Computed values

PBEsol run on NbO2 (space group C2/m), -1.2% biaxial strain in the (100) plane finished: volume = 13.2 Å³/atom; vs measured: unstrained NbO2 (I41/a): volume = 11.68 Å³/atom (diffraction)
HSE06 run on lonsdaleite Ge, +0.8% [112̄0] uniaxial strain finished: computed smallest direct gap = 0.181 eV
PBE+U run on Fe₂Co₂MnO₈ (space group C222₁) finished: formation energy = -1.50 eV/atom
r2SCAN run on LaTaO₄ (space group P4̄m2) finished: mean electron effective mass = 0.84 m_e